PET-OMat-S (machine-learned potential) gives Ga3NPAs [P3m1] a VRH shear modulus G of 43.51 GPa, a VRH Young's modulus of 110.3 GPa, an elastic constant C11 of 132.9 GPa, an elastic constant C12 of 50.69 GPa, an elastic constant C13 of 41.82 GPa and an elastic constant C33 of 179.9 GPa.
LDA (VWN) predicts that Zr4WC5 [R-3m] (under biaxial strain of +2% in the (0001) plane) has a N(E) within ~0.2 eV of E_F of 0.249 states/eV per atom.
HSE06 gives InTe-I (at a pressure of 4 GPa) a calculated E_g of 0.00 eV. Experimentally, InTe (tetragonal TlSe-type, I4/mcm) at ambient pressure has a band gap of 0.4 eV (77 K, scanning tunnelling spectroscopy).
r2SCAN predicts that Ta2Si [I4/mcm] (under biaxial strain of +2% in the (100) plane) has a N(E_F) of 0.462 states/eV per atom, an energy relative to the unstrained structure of 13.74 meV per atom and a mean in-plane stress σ_∥ (positive = tensile) of 6.713 GPa.
r2SCAN gives ZrV4N5 [Immm] (uniaxial strain ∥ [100]: +2.4%) a N(E) within ~0.2 eV of E_F of 0.692 states/eV per atom and a uniaxial stress (tension positive) of 7.366 GPa.
PBEsol predicts that Ti2WAl5 [Pmm2] has a density of 5.592 g/cm^3, a mean nearest-neighbour distance of 2.701 angstrom, an a-axis length of 3.833 angstrom, a unit-cell edge length b of 4.049 angstrom, a lattice parameter c of 7.929 angstrom and a mean distance between the tungsten site and the 12 closest atoms of 2.773 angstrom.
PBE predicts that NiCuAl [Cm] (uniaxial strain ∥ [001]: +2.4%) has a longest center-to-vertex distance in the Ni coordination polyhedron of 2.775 angstrom and a mean transverse normal strain of -0.935 %.
LDA predicts that ordered Zr0.25Ti0.75O2 [C222] (+3% strain along the [001] axis, no transverse cell relaxation) has a calculated minimum direct energy gap of 2.035 eV.
PBE gives LiRhPtBi [F-43m] (keeping the LiRhCuBi lattice) a N(E) within ~0.2 eV of E_F of 0.886 states/eV per atom and an average band velocity magnitude at E_F of 2.803 10⁵ m/s.
PBE gives LiAg7O4 [R-3m] a conduction-band effective mass of 1.26 m_0.
PET-OMat-S (machine-learned potential) predicts that VMoSi4 [Cmmm] has a wavenumber of the lowest-lying optical phonon at the Brillouin zone centre (negative if imaginary) of 189.5 cm⁻¹.
r2SCAN+D4 predicts that S [P3_121] (ε_biax = +2.25% in the (0001) plane, all other strains zero) has a calculated minimum direct energy gap of 2.659 eV.